Computed values

We ran PBE on ω-Ti (under biaxial strain of +0.8% in the (11-20) plane) and found that its V/N is 17.3 Å3/atom. When unstrained Ti (P63/mmc) is measured, the volume is 17.64 Å³/atom (diffraction). We ran revPBE+D3(BJ) on Ba2Ag2CSe [P-6m2] and found that its V/N is 24.7 Å3/atom. We ran SevenNet-0+D3(BJ) (machine-learned potential) on rhombohedral In2GaAlO6 [R3] (under 8 GPa pressure) and found that its V/N is 10.6 Å3/atom. We ran PBE+D3(BJ) on trigonal HgZnTe2 [P3m1] and found that its V/N is 31.6 Å3/atom. When SnAl2 [Immm] is calculated with PET-OMAD-S (machine-learned potential), the V/N is 20.0 Å3/atom. When N-phase NaNbO3 is calculated with r2SCAN, the V/N is 12.0 Å3/atom. As measured, it has a volume of 11.93 Å³/atom (84 K, diffraction). We ran PBE+D3(BJ) on tetragonal AuScO2 [P4mm] and found that its V/N is 13.7 Å3/atom. When trigonal Hg2STe [P3m1] (+2% [0001] uniaxial strain) is calculated with Stillinger-Weber (force field), the V/N is 29.2 Å3/atom. When tetragonal TiWRu2 [P4/mmm] is calculated with PBE, the V/N is 14.9 Å3/atom. We ran PBEsol on cubic Be2Ge [Fm-3m] and found that its V/N is 12.6 Å3/atom. We ran PBEsol on orthorhombic PbZrO3 [Amm2] (under 6 GPa pressure) and found that its V/N is 13.9 Å3/atom. Experiment gives PbZrO3 (Amm2) at ambient pressure a volume of 14.36 Å³/atom (diffraction). We ran LDA on TiNiSi [F-43m] (-3.6% biaxial strain in the (110) plane) and found that its V/N is 13.0 Å3/atom. Experiment gives unstrained TiNiSi (Pnma) a volume of 13.19 Å³/atom (diffraction). When hexagonal In2NBr [P-6m2] is calculated with rVV10, the V/N is 26.6 Å3/atom. We ran PW91 on GeBiSbS4 [I-4m2] and found that its V/N is 25.1 Å3/atom. We ran PBEsol on Zn2HfSiO6 [R3] and found that its V/N is 10.1 Å3/atom. When orthorhombic Ni3Al [Pmmn] is calculated with MACE-MPA-0 (machine-learned potential), the V/N is 11.4 Å3/atom. We ran r2SCAN on hexagonal MoP (under biaxial strain of +2% in the (10-10) plane) and found that its V/N is 14.8 Å3/atom. When unstrained MoP (P-6m2) is measured, the volume is 14.35 Å³/atom (diffraction). When hexagonal Sc3AlN4 [P-6m2] is calculated with PBEsol, the V/N is 12.4 Å3/atom. When wurtzite GaAs [P63mc] is calculated with GFN1-xTB (tight binding), the V/N is 24.1 Å3/atom. Measurements on GaAs (F-43m) find a volume of 22.59 Å³/atom (diffraction). When GeSi5 [P3m1] (+2% biaxial strain in the (0001) plane) is calculated with Tersoff (force field), the V/N is 21.1 Å3/atom. We ran EAM (force field) on orthorhombic TaW2 [Fmmm] (+1% [100] uniaxial strain) and found that its V/N is 16.5 Å3/atom. We ran PBE+D3(BJ) on hexagonal TaWSe4 [P-6m2] and found that its V/N is 20.6 Å3/atom. When trigonal Mg2ZnO3 [P3m1] (under biaxial strain of -0.8% in the (0001) plane) is calculated with PET-OMat-S (machine-learned potential), the V/N is 12.2 Å3/atom. We ran r2SCAN+D3(BJ)-ATM on rhombohedral CaCl2 [R-3m] and found that its V/N is 27.5 Å3/atom. Measurements on CaCl2 (Pnnm) find a volume of 28.09 Å³/atom (diffraction).